Calculated properties

Crystal & Symmetry & Case & Functional & Result & experimental value \\
\hline
Zr8N7 & No. 12 & (20-1) surface plane & r²SCAN & γ_surf 1.6 J/m2 & - \\
Si2B3O6N & No. 155 & - & G₀W₀@r2SCAN & calculated spin-orbit-corrected G0W0 minimum direct gap 8.60 eV; calculated Eg,dir − Eg (G0W0+SOC) 0.55 eV & - \\
BeGeN2 & No. 115 & - & HSE06 & calculated lowest direct bandgap 4.34 eV; calculated Eg (with SOC) 4.34 eV; crystallographic density Dx 4.98 g/cm^3; signed distance to the hull of all other phases (positive above) 5 meV/atom & BeGeN2 (Pmc21): band gap 4.9 eV (powder, diffuse reflectance) \\
CuSbI & No. 166 & - & optB88-vdW & atomic volume 30 A^3/atom & - \\
Li2HgSiSe4 & P-42m & - & r2SCAN+rVV10 & atomic volume 24 A^3/atom & - \\
BaCaMgTe3 & Cmcm & - & Meep, on r2SCAN with the gap of HSE06 & zone efficiency of a planar lens at 532 nm 68 % & - \\
PbLa4Ti4O15 & No. 165 & - & r²SCAN & crystallographic density Dx 6.72 g/cm^3; signed distance to the hull of all other phases (positive above) 31 meV/atom; cohesive energy Ec 6.74 eV/atom & - \\
Mg6Sn2NH & No. 225 & - & HSE06 & calculated band-gap energy 0.0 eV & - \\
HgAsO2 & No. 14 & - & r2SCAN+rVV10 & G 12 GPa; Young's modulus E 32 GPa & - \\
GeNbOI2Cl2F & No. 1 & - & r2SCAN+D4 & atomic volume 27 A^3/atom & - \\
K2P2TeO8 & No. 100 & - & r²SCAN & atomic volume 16 A^3/atom & - \\
Rh3IrO6 & No. 146 & - & r²SCAN & G 109 GPa; Young's modulus E 285 GPa & - \\